Computed values

compound	symmetry	system	lab value	functional	remark	average volume per atom [Å³/atom]
hexagonal diamond Si	-	-	Si (Fd-3m): volume 20.02 Å³/atom (298 K, diffraction)	PET-MAD-S 1.6 (machine-learned potential)	-	20.2
ScMo2AlIn3	Fmm2, #42	-	-	PBEsol	-	18.8
TiGaCl6	R-3, #148	-	-	LDA	-	20.1
ZrSn2S2Se4	Cm, #8	external pressure of 2 GPa	-	optPBE-vdW	-	24.8
Pt3AgAu	Cm, #8	ordered variant in Cm	-	PET-MAD-S 1.6 (machine-learned potential)	-	16.1
NiSeO3	Pnma	-3% biaxial strain in the (001) plane	-	HSE06	not the ground state	10.6
Pb2MgSn2Se5	R-3m, #166	-	-	r2SCAN	-	26.9
Pb5S2SeTe2	I4mm, #107	+2% (110) biaxial strain	-	PBEsol	-	30.9
BaAgPO4	P-421m	-	-	r2SCAN	-	18.3
C5N4	R3c	at 2 GPa	-	r2SCAN+D3(BJ)	-	12.3
L12 Ni3Sn	-	-	volume 13.03 Å³/atom (diffraction)	TM	-	12.4
MnFe11Ag4Pd2Ni2	I4mm, #107	-	-	PBEsol	-	12.8